Simulation summary

At the r2SCAN level, Zn2In2GaGe (space group P1, triclinic) (+0.8% biaxial strain in the (001) plane) shows a density of states within about 0.2 eV of the Fermi energy of 0.314 states/eV per atom, a ΔE vs. the undeformed cell of 0.861 meV atom⁻¹ and an average in-plane stress (σxx + σyy)/2 (tensile > 0) of 0.860 GPa.
At the PBEsol level, AgZn5 (space group I4/mcm, tetragonal) (remark: without LO-TO splitting) shows a highest Γ-point phonon frequency of 266 cm⁻¹.
According to PET-OMat-S (machine-learned potential), Rb2Pt4SeS5 (space group Cm, monoclinic) has an atomic volume of 25.7 Å³ per atom.
At the v2-sregTM level, CuNi2In2 (space group P-3m1, trigonal) (on the lattice of CuAu2In2) shows a density of states within about 0.2 eV of the Fermi energy of 0.684 states/eV per atom.
According to SevenNet-l3i5+D3(BJ) (machine-learned potential), Zn2SeS (space group Pmc21) has an atomic volume of 21.1 Å³ per atom.
According to r2SCAN0, Sn2SSe3 (space group Cm, monoclinic) has a calculated energy gap of 3.30 eV.
According to rVV10, C6Al2Cl10N2S4 (space group P-1, triclinic) (at 3 GPa) has an atomic volume of 18.9 Å³ per atom. Experiment gives C6Al2Cl10N2S4 (P-1) at ambient pressure a volume of 22.63 Å³/atom (293 K, diffraction).
According to HSE06, Mg2Hg5STe6 (space group Cm, monoclinic) (remark: doubtful: two programs disagree under PBEsol) has an atomic volume of 33.3 Å³ per atom.